Simulation summary

α-aluminum oxide (R3̄c) | r²SCAN+D3 | high-frequency relative permittivity 3.05; vs measured: electronic permittivity 3.1 (single crystal, 300 K)
3C-silicon carbide (F4̄3m) | revPBE+D3 | high-frequency relative permittivity 6.91; vs measured: electronic permittivity 6.5 (3C)
magnesium thiogallate (C2/c) | revPBE | high-frequency relative permittivity 5.39
NaBa₄Sb₃O₁₂ (Im3̄m) | DFT-PBE | high-frequency relative permittivity 4.41
MgTe₂O₅ (Pbcn) | HSE06+D3 | high-frequency relative permittivity 4.02
K2CrO4 (Pnma) | DFT (r2SCAN) | high-frequency relative permittivity 2.70
halite (table salt) | DFT-PBEsol | high-frequency relative permittivity 2.57; vs measured: electronic permittivity 2.25 (cubic)
BGO (I4̄3d) | DFT-PBEsol | high-frequency relative permittivity 4.68; vs measured: electronic permittivity 4.335 (cubic eulytite, single crystal, 300 K, IR reflectivity)
zinc-blende cadmium telluride | PBE0 | high-frequency relative permittivity 6.96; vs measured: electronic permittivity 7.3
brucite Mg(OH)2 (P-3m1) | PBE0 | high-frequency relative permittivity 2.41; vs measured: electronic permittivity 2.5 (brucite, single crystal, along c, square of measured refractive index)
Ba3MgSb2O9 (P63/mmc) | r²SCANh | high-frequency relative permittivity 3.56
PbCuAsS₃ (Pmn2₁), geometry from r2SCAN plus rVV10 nonlocal correlation | DFT (r2SCAN) | high-frequency relative permittivity 8.80
boron nitride (F4̄3m) | r²SCAN0 | high-frequency relative permittivity 4.30; vs measured: electronic permittivity 4.5 (zincblende)
barium yttrium tantalate (Fm3̄m) | DFT (r2SCAN) | high-frequency relative permittivity 4.26
bixbyite In2O3 (Ia-3) | r²SCAN0 | high-frequency relative permittivity 3.79; vs measured: electronic permittivity 4.5
lithium hydride (Fm3̄m), using the r²SCAN-relaxed structure | r²SCAN with independent particles and G0W0's gap | high-frequency relative permittivity 3.20; vs measured: electronic permittivity 3.6 (table mostly at 300 K)
KTP-type thallium titanyl phosphate | DFT (LDA) | high-frequency relative permittivity 4.65
fergusonite samarium niobate | r²SCAN+D3 | high-frequency relative permittivity 4.48
celestine (strontium sulfate), at the r2SCAN+D4 geometry | DFT (r2SCAN) | high-frequency relative permittivity 2.70
NaV₂O₅ (Pmmn), geometry from r2SCAN plus rVV10 nonlocal correlation | PBEsol+U (remark: on the structure from r²SCAN+rVV10) | high-frequency relative permittivity 8.60; vs measured: electronic permittivity 7.7 (single crystal, along b, 300 K, oscillator fit to infrared reflectivity)
CoTiO3 (R-3), on the r2SCAN+D4 structure | hybrid DFT (HSE06) (remark: on the structure from r²SCAN+D4) | high-frequency relative permittivity 5.25; vs measured: electronic permittivity 5.18 (ilmenite, single crystal, in the basal plane, 300 K, far-infrared reflectivity fit)
wurtzite ZnO (P63mc), on the r2SCAN structure | hybrid DFT (HSE06) (remark: on the structure from r²SCAN) | high-frequency relative permittivity 3.73; vs measured: electronic permittivity 3.7 (optical frequencies)
antiferroelectric orthorhombic lead hafnate | r²SCANh | high-frequency relative permittivity 5.23
barium titanium germanate (Cmm2) | PBE0 | high-frequency relative permittivity 3.09
periclase (magnesia), using the r²SCAN-relaxed structure | DFT-PBEsol (remark: on the structure from r²SCAN) | high-frequency relative permittivity 3.24; vs measured: electronic permittivity 2.95 (square of refractive index)
spinel cobalt chromite (Fd3̄m) | PBEsol+U (remark: on the crystal relaxed again in that) | high-frequency relative permittivity 5.95
LiCuVO4 (Imma) | HSEsol | high-frequency relative permittivity 4.26
terbium manganite (Pnma) | HSE06+D3 | high-frequency relative permittivity 4.85; vs measured: electronic permittivity 5.73 (orthorhombic distorted perovskite, single crystal, along c, infrared reflectivity)
layered perovskite strontium pyroniobate (Cmc2₁) | PBE0 | high-frequency relative permittivity 4.05
calcite-type magnesium carbonate | hybrid DFT (HSE06) | high-frequency relative permittivity 2.61
cristobalite-like boron phosphate, using the r²SCAN-relaxed structure | DFT-PBEsol (remark: on the structure from r²SCAN) | high-frequency relative permittivity 2.64; vs measured: electronic permittivity 2.7 (tetragonal I-4, single crystal, in the basal plane, 300 K, FTIR reflectivity)
alpha-sodium molybdate | DFT-PBE | high-frequency relative permittivity 2.86